Simulation summary

At the PBEsol level, CdZn2Se3 [P3m1, No. 156] shows a shear modulus (Hill average) of 22.49 GPa, a Young's modulus (Hill average) of 59.95 GPa, an elastic constant C11 of 93.14 GPa, an elastic constant C12 of 42.65 GPa and an elastic constant C13 of 39.58 GPa.

According to SevenNet-l3i5 (machine-learned potential), ordered Ta0.5Nb0.5N [Pmma, No. 51] has a shear modulus (Hill average) of 161.4 GPa, a Young's modulus (Hill average) of 415.3 GPa, a Poisson's ratio (Hill average) of 0.287, a longitudinal speed of sound in a polycrystal of 6.844 km/s, a transverse speed of sound in a polycrystal of 3.742 km/s and an elastic Debye temperature of 560.8 K.

According to PBE, LaGd3O6 [Pm, No. 6] has a shear modulus (Hill average) of 37.00 GPa, a Young's modulus (Hill average) of 100.9 GPa and a largest spin moment on one atom of 6.780 μB.

At the PET-MAD-S 1.6 (machine-learned potential) level, BaY2Zr [P-6m2, No. 187] shows a shear modulus (Hill average) of 11.03 GPa, a Young's modulus (Hill average) of 29.46 GPa, an elastic constant C11 of 52.48 GPa, an elastic constant C12 of 31.62 GPa, an elastic constant C13 of 10.19 GPa and an elastic constant C33 of 60.48 GPa.

According to SevenNet-0 (machine-learned potential), Pd2AuAg [Pmm2, No. 25] has a shear modulus (Hill average) of 24.24 GPa, a Young's modulus (Hill average) of 68.31 GPa, a Poisson's ratio (Hill average) of 0.409, a longitudinal speed of sound in a polycrystal of 3.507 km/s, a transverse speed of sound in a polycrystal of 1.374 km/s and an elastic Debye temperature of 181.3 K.

According to PET-OMAD-S (machine-learned potential), Ru2MoGe2Si4 [Cm] has a shear modulus (Hill average) of 74.27 GPa and a Young's modulus (Hill average) of 193.1 GPa.

At the PBE level, GaPO4 [I-4, No. 82] shows a shear modulus (Hill average) of 19.80 GPa, a Young's modulus (Hill average) of 47.54 GPa, an elastic constant C11 of 58.72 GPa, an elastic constant C12 of -7.72 GPa and an elastic constant C13 of 22.61 GPa.

According to MACE-MPA-0 (machine-learned potential), SrLi3AuSb2 [R3m, No. 160] has a shear modulus (Hill average) of 18.45 GPa, a Young's modulus (Hill average) of 48.38 GPa, an elastic constant C11 of 84.15 GPa, an elastic constant C12 of 24.78 GPa, an elastic constant C13 of 19.35 GPa and an elastic constant C33 of 88.99 GPa.

At the CHGNet 0.3.0 (machine-learned potential) level, fcc Au shows a shear modulus (Hill average) of 7.73 GPa, a Young's modulus (Hill average) of 22.64 GPa, an elastic constant C11 of 115.3 GPa, an elastic constant C12 of 103.4 GPa, an elastic constant C44 of 9.19 GPa and a Poisson's ratio (Hill average) of 0.465. Experimentally, it has a shear modulus of 28.5 GPa (polycrystal, hard-drawn), a Young's modulus of 80 GPa (fcc, 298 K), a C11 of 192.5 GPa (fcc, single crystal, 300 K), a C12 of 157 GPa (fcc, single crystal, 298 K), a C44 of 42 GPa (fcc, 298 K) and a Poisson's ratio of 0.44 (polycrystal, 295 K).

At the PBE level, CaTiO3 [Pm-3m] (on the lattice of PbTiO3) shows a shear modulus (Hill average) of 87.45 GPa, a Young's modulus (Hill average) of 214.9 GPa, an elastic constant C11 of 247.7 GPa, an elastic constant C12 of 74.13 GPa and an elastic constant C44 of 87.89 GPa. When unstrained CaTiO3 (perovskite, Pnma) is measured, the shear modulus is 104 GPa.

At the SevenNet-0 (machine-learned potential) level, Sc2Al3GaN6 [P4mm, No. 99] shows a shear modulus (Hill average) of 143.5 GPa, a Young's modulus (Hill average) of 356.1 GPa, an elastic constant C11 of 450.0 GPa, an elastic constant C12 of 112.2 GPa, an elastic constant C13 of 141.5 GPa and an elastic constant C33 of 371.7 GPa.

At the GFN1-xTB (tight binding) level, ordered Ge0.25Si0.75 [P-4m2, No. 115] shows a shear modulus (Hill average) of 42.53 GPa, a Young's modulus (Hill average) of 108.6 GPa, an elastic constant C11 of 143.8 GPa, an elastic constant C12 of 38.56 GPa, an elastic constant C13 of 60.26 GPa and an elastic constant C33 of 123.0 GPa.

According to PBE, Sn4SeSTe2 [P2/m] has a shear modulus (Hill average) of 29.62 GPa, a Young's modulus (Hill average) of 73.08 GPa, a Poisson's ratio (Hill average) of 0.234, a longitudinal speed of sound in a polycrystal of 3.819 km/s, a transverse speed of sound in a polycrystal of 2.252 km/s and an elastic Debye temperature of 239.4 K.

At the SevenNet-l3i5+D3(BJ) (machine-learned potential) level, AuAsP2Se7 [C2, No. 5] shows a shear modulus (Hill average) of 6.39 GPa, a Young's modulus (Hill average) of 17.77 GPa, a Poisson's ratio (Hill average) of 0.390, a longitudinal speed of sound in a polycrystal of 2.558 km/s, a transverse speed of sound in a polycrystal of 1.087 km/s and an elastic Debye temperature of 125.5 K.

According to RPBE, galena (PbS) [Fm-3m] has a shear modulus (Hill average) of 29.13 GPa, a Young's modulus (Hill average) of 72.96 GPa, an elastic constant C11 of 113.8 GPa, an elastic constant C12 of 16.83 GPa and an elastic constant C44 of 20.45 GPa. When it is measured, the shear modulus is 34.3 GPa (isotropic-solid value), the Young's modulus is 83.3 GPa (galena, isotropic mean value for mineral), the C11 is 127 GPa (rock salt, 300 K), the C12 is 29.8 GPa (300 K) and the C44 is 25 GPa (galena, single crystal, 298 K).

According to SevenNet-l3i5 (machine-learned potential), ordered Hf0.5Zr0.5FeSi [P-62m, No. 189] has a shear modulus (Hill average) of 50.51 GPa, a Young's modulus (Hill average) of 138.6 GPa, an elastic constant C11 of 237.8 GPa, an elastic constant C12 of 142.3 GPa, an elastic constant C13 of 165.7 GPa and an elastic constant C33 of 203.2 GPa.

At the SevenNet-l3i5 (machine-learned potential) level, Ti3Nb3C4Si2 [P3m1] shows a shear modulus (Hill average) of 97.87 GPa, a Young's modulus (Hill average) of 251.0 GPa, an elastic constant C11 of 326.4 GPa, an elastic constant C12 of 134.1 GPa, an elastic constant C13 of 136.3 GPa and an elastic constant C33 of 270.3 GPa.

According to MACE-MPA-0 (machine-learned potential), NiCo5Pd2 [P3m1, No. 156] has a shear modulus (Hill average) of 72.64 GPa, a Young's modulus (Hill average) of 193.1 GPa, an elastic constant C11 of 311.4 GPa, an elastic constant C12 of 152.8 GPa, an elastic constant C13 of 112.2 GPa and an elastic constant C33 of 316.0 GPa.

At the PET-OMAD-S+D3(BJ) (machine-learned potential) level, Ga2PAs [P3m1] (on the lattice of In2PAs) shows a shear modulus (Hill average) of 31.65 GPa, a Young's modulus (Hill average) of 64.76 GPa, an elastic constant C11 of 67.67 GPa, an elastic constant C12 of 4.32 GPa, an elastic constant C13 of -3.36 GPa and an elastic constant C33 of 73.19 GPa.

According to PBE, ordered Ga0.5Al0.5As0.5Sb0.5 [R3m, No. 160] has a shear modulus (Hill average) of 34.70 GPa, a Young's modulus (Hill average) of 85.86 GPa, an elastic constant C11 of 106.8 GPa, an elastic constant C12 of 31.28 GPa and an elastic constant C13 of 24.92 GPa.

At the MACE-MPA-0 (machine-learned potential) level, HfTiNi2Si4 [Pm] shows a shear modulus (Hill average) of 58.71 GPa and a Young's modulus (Hill average) of 154.3 GPa.

At the MACE-MPA-0 (machine-learned potential) level, HfNb3O8 [R-3m, No. 166] shows a shear modulus (Hill average) of 75.12 GPa, a Young's modulus (Hill average) of 206.9 GPa, an elastic constant C11 of 383.9 GPa, an elastic constant C12 of 207.6 GPa, an elastic constant C13 of 252.8 GPa and an elastic constant C33 of 326.6 GPa.

At the SevenNet-0 (machine-learned potential) level, MnCoNi6 [P4/mmm, No. 123] shows a shear modulus (Hill average) of 64.56 GPa, a Young's modulus (Hill average) of 173.4 GPa, an elastic constant C11 of 245.7 GPa, an elastic constant C12 of 149.5 GPa, an elastic constant C13 of 156.4 GPa and an elastic constant C33 of 237.2 GPa.

At the MACE-MPA-0 (machine-learned potential) level, cubic TiB [Fm-3m] (on the lattice of TiC) shows a shear modulus (Hill average) of 132.9 GPa, a Young's modulus (Hill average) of 353.6 GPa, an elastic constant C11 of 696.1 GPa, an elastic constant C12 of 171.5 GPa, an elastic constant C44 of 81.24 GPa and a Poisson's ratio (Hill average) of 0.330. Measurements on unstrained TiB (Pnma) find a Young's modulus of 371 GPa.

At the PET-OMAD-S (machine-learned potential) level, Mg4GaSb [R-3m, No. 166] shows a shear modulus (Hill average) of 27.83 GPa, a Young's modulus (Hill average) of 68.92 GPa, an elastic constant C11 of 80.02 GPa, an elastic constant C12 of 25.16 GPa, an elastic constant C13 of 25.63 GPa and an elastic constant C33 of 82.06 GPa.

According to MACE-MPA-0 (machine-learned potential), GdAuSn [F-43m, No. 216] has a shear modulus (Hill average) of 36.35 GPa, a Young's modulus (Hill average) of 95.69 GPa, an elastic constant C11 of 130.3 GPa, an elastic constant C12 of 65.12 GPa, an elastic constant C44 of 39.10 GPa and a Poisson's ratio (Hill average) of 0.316.

At the PET-MAD-S 1.6 (machine-learned potential) level, LaSnPd2 [P4/mmm] shows a shear modulus (Hill average) of 16.15 GPa, a Young's modulus (Hill average) of 45.46 GPa, an elastic constant C11 of 120.1 GPa, an elastic constant C12 of 80.97 GPa, an elastic constant C13 of 59.78 GPa and an elastic constant C33 of 103.3 GPa.

At the PET-OMat-S+D3(BJ) (machine-learned potential) level, AsF5 [I4/m, No. 87] shows a shear modulus (Hill average) of 12.99 GPa, a Young's modulus (Hill average) of 31.74 GPa, an elastic constant C11 of 12.25 GPa, an elastic constant C12 of 8.05 GPa, an elastic constant C13 of 4.83 GPa and an elastic constant C33 of 192.5 GPa.

According to MACE-MPA-0 (machine-learned potential), PbSi4C4Sn [Imm2, No. 44] has a shear modulus (Hill average) of 47.08 GPa and a Young's modulus (Hill average) of 126.6 GPa.

According to GFN1-xTB (tight binding), ordered GaP0.4As0.4Sb0.2 [R3m, No. 160] has a shear modulus (Hill average) of 24.41 GPa, a Young's modulus (Hill average) of 64.58 GPa, an elastic constant C11 of 94.38 GPa, an elastic constant C12 of 52.18 GPa, an elastic constant C13 of 33.78 GPa and an elastic constant C33 of 118.1 GPa.

According to r2SCAN, pirquitasite (Ag2ZnSnS4) [I-4, No. 82] has a shear modulus (Hill average) of 17.05 GPa, a Young's modulus (Hill average) of 46.82 GPa, an energy relative to the Pmn21 structure of -11.21 meV/atom, a Poisson's ratio (Hill average) of 0.373 and a longitudinal speed of sound in a polycrystal of 4.206 km/s.

At the SevenNet-l3i5 (machine-learned potential) level, MoFe2Al [I4/mmm, No. 139] (remark: doubtful) shows a shear modulus (Hill average) of 53.17 GPa, a Young's modulus (Hill average) of 148.2 GPa, a Poisson's ratio (Hill average) of 0.394, a longitudinal speed of sound in a polycrystal of 6.249 km/s, a transverse speed of sound in a polycrystal of 2.617 km/s and an elastic Debye temperature of 379.2 K.